DFT results

Formula & Symmetry & Case & Functional & Remark & Result & expt. \\
\hline
SnGe3Br8 & No. 187 & - & LDA & - & E_form -0.76 eV/atom & - \\
Ni4Co2FeMn & No. 25 & +3.6% uniaxial strain along [001] & PBEsol & - & longest Fe–neighbour distance in the first coordination sphere 2.494 angstrom; avg. transverse strain ε_T -1.185 % & - \\
CuAu-ordered InGaSb2 & P-4m2 & -1% biaxial strain in the (001) plane & CHGNet 0.3.0 (machine-learned potential) & - & lowest optical-branch frequency at the BZ center (negative for an imaginary mode) 31.76 cm-1 & - \\
perovskite MnCaO3 & No. 62 & spins ferromagnetic & PBEsol & doubtful: it includes the strain energy of another functional's geometry & E_form -2.33 eV/atom & MnCaO3 (Pnma): formation enthalpy -1238 kJ/mol (powder) \\